First-principles data

In experiments on SrCaTa2N2O4 (alloy, I4/mcm), the band gap is 2.35 eV (diffuse reflectance). SrCaTa2N2O4 (Pm) was studied in TASK, where its calculated band gap equals 2.3 eV.
MoPd3Rh5 (Imm2) was studied in HSE06 hybrid DFT, where its calculated band gap equals 0.0 eV.
In experiments on bulk Ti3Ir (Pm-3n), the band gap is 0 eV (a metal, no gap). a Ti3Ir(010) slab (Immm) (6.6 Å film) was studied in HSE03, where its calculated band gap equals 0.0 eV.
Al3PAs2 (Cmc21) was studied in HSE12, where its calculated band gap equals 2.7 eV.
Within HSEsol, a CsAgSnCl6(11-20) slab (P312) (10.2 Å film) is found to have a calculated band gap of 2.6 eV.
a Nb6Mo5Ge(001) slab (Immm) (6.8 Å film) was studied in HSE03, where its calculated band gap equals 0.0 eV.
Within HSE06 hybrid DFT, Zn7S3Te3Se (Cm) is found to have a calculated band gap of 1.7 eV.
Within PBEsol+DMFT, RuSn (Pm-3m) is found to have a calculated band gap of 0.0 eV.
Within mBEEF, Y3Sc2AlIn2N8 (P2/m) is found to have a calculated band gap of 1.6 eV.
Within HSE06 hybrid DFT, Ta3NbSe3S3 (Pm) is found to have a calculated band gap of 0.0 eV.
Within HISS, the (010) surface of FrLi2As (Pmmn) (14.1 Å film) is found to have a calculated band gap of 1.3 eV.
a Sr2ZrSnO6(010) slab (P21/c) (5.8 Å film) was studied in HISS, where its calculated band gap equals 5.1 eV.
Within rVV10, a sheet of ScBi2SbTe6 (Pm) (1 layer) is found to have a calculated band gap of 0.9 eV.
a NbW2Mo4(100) slab (I4mm) (4.7 Å film) was studied in HSE06 hybrid DFT, where its calculated band gap equals 0.0 eV.
Within HISS, the (010) surface of CdSiN2 (Pna21) (10.0 Å film) is found to have a calculated band gap of 3.3 eV.
A sheet of Ge3AsP2 (C2/m) (2 layers) was studied in sX-LDA, where its calculated band gap equals 1.4 eV.
Within PBEsol+DMFT, Sc4MnAl3 (P4/mmm) is found to have a calculated band gap of 0.0 eV.
The (110) surface of CaYAgAl (F-43m) (5.1 Å film) was studied in HSE06 hybrid DFT, where its calculated band gap equals 0.0 eV.
Within r2SCAN meta-GGA, a Cd2SeTe(110) slab (Pmc21) (11.5 Å film) is found to have a calculated band gap of 1.6 eV.
a Mg2ZnSi(010) slab (Amm2) (9.7 Å film) was studied in HSE06 hybrid DFT, where its calculated band gap equals 0.0 eV.
NaSnF2Br (P21/m) was studied in DFT (PBEsol), where its calculated band gap equals 3.1 eV.
ZnBr2 (I-42d) was studied in HSE12, where its calculated band gap equals 5.0 eV.
Within HISS, the (010) surface of Zr5FePt2 (Pbam) (10.3 Å film) is found to have a calculated band gap of 0.0 eV.
Within HSE06 hybrid DFT, a sheet of CaMnCl6 (C2) (2 layers) is found to have a calculated band gap of 2.4 eV.